* Zr3Pd4Si4 (Immm): HSE cell volume per atom 16.0 Å³/atom
* RhCu3Nb4 (Pmmm): r²SCAN density 9.227 g/cm3, ⟨dNN⟩ 2.748 angstrom, a 3.874 angstrom, lattice constant b 3.948 angstrom, c 7.826 angstrom, average distance from the Cu site to its 12 nearest neighbors 2.764 angstrom
* SnIrTe (P21/c): r²SCAN+rVV10 photon energy at which the absorption coefficient reaches 10 μm⁻¹ 1.312 eV, spectral reflectance at 589 nm 45.78 %, n at 589 nm 4.652, extinction coefficient k at 589 nm 1.541, n at 193 nm 1.425, extinction coefficient k at 193 nm 2.483
* C2HCl5 (Pnma), uniaxially strained by +2.4% along [001]: SCAN0 calculated minimum direct band gap 7.205 eV
* Zn2Cd5Se2Te5 (R3m): GGA-PBEsol (remark: doubtful: the gap is so narrow that the bands may be inverted) electron band mass 0.05 m_e
* Hg2CuTi-type CoMn2Ge, ε_biax = -2.25% in the (001) plane, all other strains zero: SevenNet-0 (machine-learned potential) E_strain 13.60 meV atom⁻¹, direction-averaged in-plane stress σip (positive for tension) -8.713 GPa
* Hg5Se4Te (P3m1), -1.5% uniaxial strain along [0001]: r²SCAN E_strain 1.281 meV atom⁻¹, uniaxial normal stress (compression negative) -0.865 GPa
* RbCuGeF6 (P312): PET-MAD-S 1.6 (machine-learned potential) Voigt–Reuss–Hill shear modulus 5.70 GPa, polycrystalline Young's modulus (Hill) 16.15 GPa, elastic stiffness c11 50.60 GPa, elastic stiffness c12 41.76 GPa, elastic stiffness c13 20.73 GPa, elastic stiffness c33 36.15 GPa
* CsPO2 (P3121): HSE calculated electronic band gap 4.34 eV
* SnBr2 (tin(II) bromide) (P-3m1): rev-vdW-DF2 energy difference ΔE with respect to the Pnma phase 26.34 meV atom⁻¹
* Hf3Ta2Co2 (C2/m): SevenNet-0 (machine-learned potential) bulk modulus 142 GPa
* C6H16Cu2N2O12 (P-1), at 1.5 GPa: r²SCAN+D3(BJ) cell volume per atom 8.3 Å³/atom [experiment: C6H16Cu2N2O12 (P-1) at ambient pressure: volume 9.22 Å³/atom (293 K, diffraction)]
* PtS2O8 (C2/m): r²SCAN+rVV10 electron band mass 2.19 m_e
* CdCa2Sb2 (Cmc21): HSE density 4.816 g/cm3, ⟨dNN⟩ 2.986 angstrom, a 4.643 angstrom, lattice constant b 17.53 angstrom, c 7.391 angstrom, average first-shell bond length around the Ca site 3.267 angstrom
* Cu3AuPd (C2/c): GGA-PBEsol θD^el 289.3 K
* VTiSi (P4/nmm): r²SCAN+rVV10 mean density of states in a window of roughly ±0.2 eV centred on EF 0.521 states/eV per atom
* Si3Ge4 (C2/m): GFN1-xTB (tight binding) cell volume per atom 23.3 Å³/atom
* AlWO4 (P-421m): r²SCAN mean density of states in a window of roughly ±0.4 eV centred on EF 0.564 states/eV per atom, configurational energy (Cmmm ordering taken as zero) 102.9 meV atom⁻¹
* Pt3Ni4Sn (C2/m): r²SCAN+rVV10 mean density of states in a window of roughly ±0.2 eV centred on EF 1.208 states/eV per atom
* B1 zirconium nitride, [001], [110] shear strain component = +1.5%: PET-OMat-S (machine-learned potential) E_strain 0.846 meV atom⁻¹, shear stress σs 1.491 GPa
* Ni14PtFe (Amm2): GGA-PBEsol formation energy per atom -0.01 eV atom⁻¹
* Ni4Ru2WNbSi10 (C2), pressurized to 3 GPa: r²SCAN longest center-to-vertex distance in the W coordination polyhedron 2.905 angstrom, volume change -1.583 %
* CaLaAlS4 (P21/m): PET-MAD-S 1.6 (machine-learned potential) (remark: without LO-TO splitting) ω_max(Γ) 487 cm⁻¹
* BiBa2AsO2Te3 (Cm): HSE calculated electronic band gap 1.38 eV